First-principles data

With DFT-PBE, we obtain for TiAlNb<sub>5</sub>Ru<sub>7</sub> [Amm2, No. 38] (+2% uniaxial strain along [010]) a cell volume per atom of 15.6 Å³/atom.
With DFT-PBEsol, we obtain for GdAg<sub>2</sub>Si<sub>2</sub> [I4/mmm, No. 139] a cell volume per atom of 18.0 Å³/atom.
Calculations on AuScGa<sub>2</sub> [Fm-3m, No. 225] with DFT-PBEsol yield a cell volume per atom of 17.1 Å³/atom.
With DFT-PBEsol, we obtain for TaNbCN [P3m1] (-2.4% biaxial strain in the (11-20) plane) a cell volume per atom of 13.2 Å³/atom.
Calculations on Ge<sub>3</sub>C [C2/m, No. 12] (-1% biaxial strain in the (010) plane) with DFT-PBE yield a cell volume per atom of 17.2 Å³/atom.
With DFT-PBE, we obtain for RbSr<sub>2</sub>AsI<sub>2</sub> [P-6m2, No. 187] a cell volume per atom of 40.9 Å³/atom.
Calculations on CsRbTeI<sub>6</sub> [F-43m, No. 216] with DFT-PBE yield a cell volume per atom of 48.0 Å³/atom.
Calculations on Cd<sub>2</sub>HgSe<sub>3</sub> [P3m1, No. 156] with DFT-PBEsol yield a cell volume per atom of 28.5 Å³/atom.
Calculations on L12-ordered Au<sub>3</sub>Cu with DFT-PBEsol yield a cell volume per atom of 15.7 Å³/atom. When Au3Cu (Pm-3m) is measured, the volume is 15.76 Å³/atom (diffraction).
Calculations on Al<sub>8</sub>C<sub>3</sub>N<sub>4</sub> [R-3m, No. 166] with DFT-PBE yield a cell volume per atom of 11.3 Å³/atom. Experimentally, it has a volume of 10.93 Å³/atom (diffraction).
Calculations on NaCl-type MgSe with rSCAN yield a cell volume per atom of 20.3 Å³/atom.
Calculations on Pb<sub>5</sub>STe<sub>4</sub> [I4/mmm, No. 139] (-0.75% biaxial strain in the (001) plane) with GFN1-xTB (tight binding) yield a cell volume per atom of 28.3 Å³/atom.
Calculations on Cr<sub>3</sub>Fe<sub>3</sub>Ga<sub>2</sub> [Amm2, No. 38] with DFT-PBEsol yield a cell volume per atom of 11.7 Å³/atom.
Calculations on WMoGe<sub>2</sub>Si<sub>2</sub> [Cm, No. 8] (-2% biaxial strain in the (001) plane) with PET-OMat-S (machine-learned potential) yield a cell volume per atom of 14.0 Å³/atom.
With vdW-DF-cx, we obtain for MgZnO<sub>2</sub> [P4/mmm, No. 123] (+3% biaxial strain in the (001) plane) a cell volume per atom of 10.1 Å³/atom.
Calculations on FeSi-type CoSi (at 12 GPa) with RPBE yield a cell volume per atom of 10.6 Å³/atom.
Calculations on rock-salt ZnTe [Fm-3m] with DFT-PBE yield a cell volume per atom of 23.8 Å³/atom. When ZnTe (F-43m) is measured, the volume is 28.22 Å³/atom (diffraction).
With DFT-PBEsol, we obtain for PbMg<sub>3</sub>S<sub>4</sub> [R3m, No. 160] a cell volume per atom of 25.0 Å³/atom.
With MACE-MPA-0 (machine-learned potential), we obtain for LaYAl<sub>2</sub>O<sub>6</sub> [P-3m1, No. 164] a cell volume per atom of 12.9 Å³/atom.
Calculations on Hf<sub>3</sub>Zr<sub>2</sub>C<sub>2</sub>N<sub>3</sub> [Cm, No. 8] (+1.5% biaxial strain in the (100) plane) with PET-OMAD-S (machine-learned potential) yield a cell volume per atom of 12.1 Å³/atom.
With PET-MAD-S 1.6+D3(BJ) (machine-learned potential), we obtain for In<sub>5</sub>Ga<sub>3</sub>Se<sub>6</sub>S<sub>2</sub> [P3m1, No. 156] (-0.8% uniaxial strain along [0001]) a cell volume per atom of 26.6 Å³/atom.
With r²SCAN+D3(BJ), we obtain for TiZrS4 [P-3m1] (+2.4% biaxial strain in the (0001) plane) a cell volume per atom of 21.7 Å³/atom.
Calculations on Hf3TiO8 [Amm2] with DFT-PBEsol yield a cell volume per atom of 10.5 Å³/atom.
With PET-OMAD-S (machine-learned potential), we obtain for Ta<sub>3</sub>Nb<sub>3</sub>Pb<sub>2</sub> [R32, No. 155] (+2.4% biaxial strain in the (0001) plane) a cell volume per atom of 18.9 Å³/atom.